## Mo5B6 (Cmmm)
r²SCAN, harmonic results
lowest optical phonon at Γ (negative if imaginary) by r2SCAN: 112 cm⁻¹
highest phonon at Γ without the LO shift by r2SCAN: 771 cm⁻¹
lowest phonon among the waves that double the cell (negative if imaginary) by r2SCAN: 71 cm⁻¹
most imaginary phonon (negative, or 0 if there is none) by r2SCAN: 0 cm⁻¹
top of the phonon spectrum by r2SCAN: 785 cm⁻¹
mean phonon frequency by r2SCAN: 406 cm⁻¹

## CuBiTe2 (P3m1)
r²SCAN+rVV10, harmonic results
lowest optical phonon at Γ (negative if imaginary) by r2SCAN: 41 cm⁻¹
highest phonon at Γ without the LO shift by r2SCAN: 162 cm⁻¹
lowest phonon among the waves that double the cell (negative if imaginary) by r2SCAN: 14 cm⁻¹
most imaginary phonon (negative, or 0 if there is none) by r2SCAN: 0 cm⁻¹
top of the phonon spectrum by r2SCAN: 164 cm⁻¹
mean phonon frequency by r2SCAN: 96 cm⁻¹

## Sn3Te4 (R-3m)
r²SCAN+rVV10, harmonic results
lowest optical phonon at Γ (negative if imaginary) by r2SCAN: 26 cm⁻¹
highest phonon at Γ without the LO shift by r2SCAN: 167 cm⁻¹
lowest phonon among the waves that double the cell (negative if imaginary) by r2SCAN: 11 cm⁻¹
most imaginary phonon (negative, or 0 if there is none) by r2SCAN: 0 cm⁻¹
top of the phonon spectrum by r2SCAN: 167 cm⁻¹
mean phonon frequency by r2SCAN: 90 cm⁻¹

## Ba2SnS4 (P21/c)
r²SCAN, harmonic results
lowest optical phonon at Γ (negative if imaginary) by r2SCAN: 29 cm⁻¹
highest phonon at Γ without the LO shift by r2SCAN: 379 cm⁻¹
lowest phonon among the waves that double the cell (negative if imaginary) by r2SCAN: 16 cm⁻¹
most imaginary phonon (negative, or 0 if there is none) by r2SCAN: 0 cm⁻¹
top of the phonon spectrum by r2SCAN: 383 cm⁻¹
mean phonon frequency by r2SCAN: 160 cm⁻¹

## MgBaO2 (P3121)
r²SCAN, harmonic results
lowest optical phonon at Γ (negative if imaginary) by r2SCAN: 85 cm⁻¹
highest phonon at Γ without the LO shift by r2SCAN: 637 cm⁻¹
lowest phonon among the waves that double the cell (negative if imaginary) by r2SCAN: 56 cm⁻¹
most imaginary phonon (negative, or 0 if there is none) by r2SCAN: 0 cm⁻¹
top of the phonon spectrum by r2SCAN: 670 cm⁻¹
mean phonon frequency by r2SCAN: 295 cm⁻¹

## AlSr2Ge3 (P3m1)
r²SCAN, harmonic results
lowest optical phonon at Γ (negative if imaginary) by r2SCAN: 79 cm⁻¹
highest phonon at Γ without the LO shift by r2SCAN: 373 cm⁻¹
lowest phonon among the waves that double the cell (negative if imaginary) by r2SCAN: 42 cm⁻¹
most imaginary phonon (negative, or 0 if there is none) by r2SCAN: 0 cm⁻¹
top of the phonon spectrum by r2SCAN: 373 cm⁻¹
mean phonon frequency by r2SCAN: 149 cm⁻¹

## Cr3Si-type Nb3Si
r²SCAN, harmonic results
lowest optical phonon at Γ (negative if imaginary) by r2SCAN: 22 cm⁻¹
highest phonon at Γ without the LO shift by r2SCAN: 266 cm⁻¹
lowest phonon among the waves that double the cell (negative if imaginary) by r2SCAN: 82 cm⁻¹
most imaginary phonon (negative, or 0 if there is none) by r2SCAN: 0 cm⁻¹
top of the phonon spectrum by r2SCAN: 285 cm⁻¹
mean phonon frequency by r2SCAN: 173 cm⁻¹

## Ga26BiN27 (Fm-3m)
r²SCAN, harmonic results
lowest optical phonon at Γ (negative if imaginary) by r2SCAN: 101 cm⁻¹
highest phonon at Γ without the LO shift by r2SCAN: 690 cm⁻¹
lowest phonon among the waves that double the cell (negative if imaginary) by r2SCAN: 77 cm⁻¹
most imaginary phonon (negative, or 0 if there is none) by r2SCAN: 0 cm⁻¹
top of the phonon spectrum by r2SCAN: 700 cm⁻¹
mean phonon frequency by r2SCAN: 320 cm⁻¹

## La3Cu3Zn (Cmcm)
r²SCAN, harmonic results
lowest optical phonon at Γ (negative if imaginary) by r2SCAN: 26 cm⁻¹
highest phonon at Γ without the LO shift by r2SCAN: 185 cm⁻¹
lowest phonon among the waves that double the cell (negative if imaginary) by r2SCAN: -29 cm⁻¹
most imaginary phonon (negative, or 0 if there is none) by r2SCAN: -29 cm⁻¹
top of the phonon spectrum by r2SCAN: 185 cm⁻¹

## inverse spinel SnZn2O4 (Imma)
r²SCAN, harmonic results
lowest optical phonon at Γ (negative if imaginary) by r2SCAN: 77 cm⁻¹
highest phonon at Γ without the LO shift by r2SCAN: 648 cm⁻¹
lowest phonon among the waves that double the cell (negative if imaginary) by r2SCAN: 68 cm⁻¹
most imaginary phonon (negative, or 0 if there is none) by r2SCAN: 0 cm⁻¹
top of the phonon spectrum by r2SCAN: 667 cm⁻¹
mean phonon frequency by r2SCAN: 337 cm⁻¹
measured: SnZn2O4 (inverse spinel, Fd-3m): highest zone-centre phonon = 667 cm⁻¹ (ceramic, 300 K, Raman spectroscopy)

## Sr4Ba3O7 (R-3m)
r²SCAN+rVV10, harmonic results
lowest optical phonon at Γ (negative if imaginary) by r2SCAN: 41 cm⁻¹
highest phonon at Γ without the LO shift by r2SCAN: 445 cm⁻¹
lowest phonon among the waves that double the cell (negative if imaginary) by r2SCAN: 23 cm⁻¹
most imaginary phonon (negative, or 0 if there is none) by r2SCAN: 0 cm⁻¹
top of the phonon spectrum by r2SCAN: 450 cm⁻¹
mean phonon frequency by r2SCAN: 198 cm⁻¹

## TiSrN2 (P4/nmm)
r²SCAN, harmonic results
lowest optical phonon at Γ (negative if imaginary) by r2SCAN: 113 cm⁻¹
highest phonon at Γ without the LO shift by r2SCAN: 824 cm⁻¹
lowest phonon among the waves that double the cell (negative if imaginary) by r2SCAN: 72 cm⁻¹
most imaginary phonon (negative, or 0 if there is none) by r2SCAN: 0 cm⁻¹
top of the phonon spectrum by r2SCAN: 848 cm⁻¹
mean phonon frequency by r2SCAN: 349 cm⁻¹